DFT results

| formula | symmetry | measured | theory | ΔH_f [eV per atom] |
|---|---|---|---|---|
| Li5AuN2 | P-3m1 | - | r²SCAN | -0.41 |
| orthorhombic CaGa₂Br₄ (calcium gallium bromide) | Cmmm | - | r2SCAN+D3 | -1.26 |
| tetragonal Li₄PdH₄ (lithium palladium hydride) | P4/mmm | - | r²SCAN | -0.44 |
| CsMnSb | P4/nmm | - | r2SCAN+rVV10 | -0.54 |
| orthorhombic Ba₃Si₄ (barium silicide) | Immm | Ba3Si4 (P42/mnm): formation enthalpy -0.5255 eV/atom (powder, Knudsen effusion vapour pressures) | r2SCAN+rVV10 | -0.52 |
| cubic Ca-In compound CaIn | Pm3̄m | - | r²SCAN | -0.58 |
| tetragonal SnPd₆Po₂ | I4mm | - | r²SCAN | -0.35 |
| SbAsO3 | Pbca | - | HSE06+D3 | -1.23 |
| B11 ZrAg | P4/nmm | - | r²SCAN | -0.12 |
| Hg(IO3)2 | P-3 | - | r2SCAN+rVV10 | -0.35 |
| tetragonal Pd₅CsSbS₂ | P4/mmm | - | GGA-PBEsol | -0.57 |
| orthorhombic CsBeH₃ (cesium beryllium hydride) | Immm | - | r2SCAN+rVV10 | -0.34 |